Calculated properties

BiCdClS₂(001) slab (Pnma, no. 62), 18.8 Å thick layer / HSE06@PBE / computed Eg^dir: 1.864 eV
sodium metathioborate(110) slab (P2₁/c, no. 14), 8.5 Å thick layer / HSE06 / computed Eg^dir: 3.149 eV
InAlAsSb (P3m1), (11-20) surface, 6.5 Å film / HSEsol / computed Eg^dir: 1.613 eV
sinoite (disilicon dinitride oxide), (010) slab, 5.5 Å thick layer / LDA / computed Eg^dir: 2.624 eV
magnesium metasilicate(100) slab (C2/m, no. 12), 20.7 Å thick layer / HSE06@PBE / computed Eg^dir: 5.138 eV; vs experiment: bulk MgSiO3 (enstatite, Pbca): band gap 8.8 eV (300 K, normal-incidence specular reflectance)
In3P2Sb (Imm2), (010) surface, 19.3 Å film / HSE06 / computed Eg^dir: 0.989 eV
MoSeTe (C2/m, no. 12), two-dimensional structure, 2 ML / GLLB-SC / computed Eg^dir: 1.504 eV
AsGa₂N(112̄0) slab (R3m, no. 160), 7.3 Å thick layer / LDA / computed Eg^dir: 0.547 eV
ordered Hf₀.₅Ti₀.₅O₂(010) slab (P2₁2₁2, no. 18), 5.1 Å thick layer / PBEsol / computed Eg^dir: 2.989 eV
wurtzite InN (P63mc), (10-10) surface, 12.3 Å film / HSE06 / computed Eg^dir: 0.911 eV; vs experiment: bulk InN (P63mc): band gap 0.7 eV (approximate)
lithium hafnate(100) slab (C2/m, no. 12), 4.7 Å thick layer / HSE06@PBE / computed Eg^dir: 6.011 eV
Al₃AsPSb(010) slab (Cm, no. 8), 6.1 Å thick layer / HSE06@PBE / computed Eg^dir: 0.925 eV
SiSe2 (I-42d), (110) surface, 8.0 Å film / PBE0@PBE / computed Eg^dir: 3.570 eV
AlGa₂In₃P₆(100) slab (C2, no. 5), 6.0 Å thick layer / PBE / computed Eg^dir: 0.763 eV
BaCsI₃(010) slab (Pnma, no. 62), 5.2 Å thick layer / PBE0@PBE / computed Eg^dir: 5.752 eV
AsBrZr (P3m1, no. 156), two-dimensional structure, 1L / vdW-DF-cx / computed Eg^dir: 1.804 eV
InGaN2 (Cm), (010) surface, 5.0 Å film / PBEsol / computed Eg^dir: 0.644 eV; vs experiment: In0.5Ga0.5N (alloy, wurtzite, P63mc): band gap 1.75 eV (film, 295 K, optical absorption)
ordered Al₀.₅In₀.₅N(110) slab (P4/mmm, no. 123), 8.8 Å thick layer / RPBE / computed Eg^dir: 1.679 eV; vs experiment: Al0.5In0.5N (alloy, wurtzite, P63mc): optical gap 2.56 eV (film, sputtered on sapphire, degenerate n-type 10^20-10^21 cm-3, Burstein-Moss shifted)
N₃Sc₂Y(010) slab (Immm, no. 71), 7.0 Å thick layer / GLLB-SC / computed Eg^dir: 1.600 eV
half-Heusler AsCdLi(110) slab, 11.2 Å thick layer / HSE06 / computed Eg^dir: 1.047 eV
wurtzite MgTe (P63mc), (11-20) surface, 6.8 Å film / PBE0@PBE / computed Eg^dir: 4.179 eV; vs experiment: bulk MgTe (β, wurtzite, P63mc): band gap 3.49 eV (direct)
corundum-type indium oxide(0001) slab, 12.1 Å thick layer / revPBE / computed Eg^dir: 1.443 eV; vs experiment: bulk In2O3 (Ia-3): band gap 2.6 eV
zinc-blende boron phosphide(110) slab, 20.8 Å thick layer / HSE06 / computed Eg^dir: 2.283 eV; vs experiment: BP (F-43m): smallest direct gap 4.25 eV (film, photo- and electroreflectance)
InN₃ScY(110) slab (I4mm, no. 107), 9.5 Å thick layer / HSE06 / computed Eg^dir: 1.599 eV